First-principles data

In experiments on SbBr3 (P212121), the volume is 34.39 Å³/atom (diffraction). According to PBE+D3(BJ), SbBr3 [C2/m] has a mean atomic volume of 33.8 Å³/atom.